Simulation summary

CsLaTe2 [R3m], Bi substituting for Te (site 1 of 2), 1 in 14 by TASK -> theoretical largest energy gap near the Fermi level 1.483 eV, theoretical highest occupied to lowest unoccupied eigenvalue gap 0.829 eV
BaLi2SiSSe3 [Cm, no. 8], Br(Se) center (site 1 of 2), sublattice concentration 1/12 by PBEsol -> theoretical largest energy gap near the Fermi level 1.464 eV, theoretical highest occupied to lowest unoccupied eigenvalue gap 0.086 eV
In2Tl3I5 [C2/m, no. 12], In(Tl)× center (site 2 of 2), supercell size: 30 atoms by r2SCAN+rVV10 -> theoretical largest energy gap near the Fermi level 1.634 eV, theoretical highest occupied to lowest unoccupied eigenvalue gap 1.634 eV
GeBi2Se4 [R-3m, no. 166] by LAK -> theoretical largest energy gap near the Fermi level 0.952 eV, theoretical highest occupied to lowest unoccupied eigenvalue gap 0.952 eV
orthorhombic perovskite ZnGeO3, Pd(Ge) center, sublattice concentration 1/8 by PBEsol -> theoretical largest energy gap near the Fermi level 1.683 eV, theoretical highest occupied to lowest unoccupied eigenvalue gap 1.683 eV
Zn5SSe2Te2 [Cm, no. 8], Te(i)× center, supercell size: 30 atoms by r2SCAN+D4 -> theoretical largest energy gap near the Fermi level 1.646 eV, theoretical highest occupied to lowest unoccupied eigenvalue gap 1.646 eV
AlCsTe2 [I4/mcm, no. 140], Ge(Al) center, sublattice concentration 1/8 by r2SCANh -> theoretical largest energy gap near the Fermi level 1.024 eV, theoretical highest occupied to lowest unoccupied eigenvalue gap 0.684 eV, total magnetic moment per cell 1 μB, largest local spin magnetic moment μ_spin 0.140 μB
Bi2Sb2S3Te3, Bi(Te)× center (next to 2 Bi and 1 Sb) in a sheet, supercell size: 20 atoms by HSE06 -> theoretical largest energy gap near the Fermi level 0.799 eV, theoretical highest occupied to lowest unoccupied eigenvalue gap 0.000 eV
ZrLi2Cs2Se4 [C222, no. 21], As(Se) center, sublattice concentration 1/16 by HSE06 -> theoretical largest energy gap near the Fermi level 1.702 eV, theoretical highest occupied to lowest unoccupied eigenvalue gap 1.434 eV, total magnetic moment per cell 1 μB, largest local spin magnetic moment μ_spin 0.441 μB
trirutile-type Ta2MgO6 by MN12-SX -> theoretical largest energy gap near the Fermi level 4.608 eV, theoretical highest occupied to lowest unoccupied eigenvalue gap 4.608 eV; vs experimental value: optical gap = 4.28 eV (at an unstated temperature, from the absorption edge in transmission, on a single crystal)
TiGe3O8 [P2/m, no. 10], Ge(Ti)× center, supercell size: 48 atoms by PBEsol -> theoretical largest energy gap near the Fermi level 1.555 eV, theoretical highest occupied to lowest unoccupied eigenvalue gap 1.555 eV
SiO2 [I-42d, no. 122] by rev-vdW-DF2 -> theoretical largest energy gap near the Fermi level 5.696 eV, theoretical highest occupied to lowest unoccupied eigenvalue gap 5.696 eV; vs experimental value: SiO2 (amorphous): band gap = 8.9 eV (approximate)